First-principles data

trigonal Si<sub>2</sub>Se<sub>3</sub> (P-31m) / r²SCAN+rVV10 / atomic volume 22.4 Å3/atom
orthorhombic PbHgAg<sub>2</sub>S<sub>2</sub>Te<sub>2</sub> (Aem2) / PET-OMat-S (machine-learned potential) / atomic volume 30.7 Å3/atom
FeCuGe (Cmcm) / SevenNet-0 (machine-learned potential) / heat of formation 0.06 eV atom⁻¹
tetragonal SnErO (P4/nmm) / PBEsol / density of states N(E) averaged over approximately E<sub>F</sub> ± 0.2 eV 2.254 states/eV per atom / spin polarisation near the Fermi level -86.29 % / maximum site-projected spin moment 2.656 Bohr magnetons
orthorhombic Al<sub>5</sub>MoTi<sub>6</sub> (Cmmm) / HSE06 / density of states N(E) averaged over approximately E<sub>F</sub> ± 0.4 eV 0.585 states/eV per atom
tetragonal AuRbC<sub>2</sub> (P4<sub>2</sub>/mmc) / PBEsol / atomic volume 26.4 Å3/atom
cubic Pd<sub>5</sub>Eu (F-43m) / PET-OMat-S (machine-learned potential) / bulk modulus K 110 GPa
monoclinic Hg<sub>2</sub>PdK<sub>2</sub>Cl<sub>8</sub> (C2/m) / PET-OMat-S (machine-learned potential) / atomic volume 30.4 Å3/atom
post-perovskite magnesium metagermanate, -2% (100) biaxial strain / HSE06 / computed direct band gap 5.006 eV / median optical excitation energy 13.35 eV; vs lab value: unstrained MgGeO3 (Pbca): optical gap 5.68 eV (polycrystal, 295 K, diffuse reflectance)
rhombohedral Ru<sub>4</sub>Ag<sub>3</sub> (R-3m) / PET-OMAD-S (machine-learned potential) / c<sub>44</sub> 45.31 GPa / Poisson's ratio (Voigt–Reuss–Hill average) 0.327 / longitudinal sound speed in the polycrystalline material 4.913 km/s / polycrystalline shear wave velocity 2.494 km/s / θ<sub>D</sub> from the mean sound velocity 339.2 K
monoclinic ScSbRu<sub>2</sub>O<sub>6</sub> (C2/m) / PBEsol+DMFT / computed energy band gap 0.00 eV
rhombohedral MnTe<sub>2</sub> (manganese ditelluride) (R-3m), -2.4% (0001) biaxial strain / HSE06 / magnetization M 1.07 μ_B/atom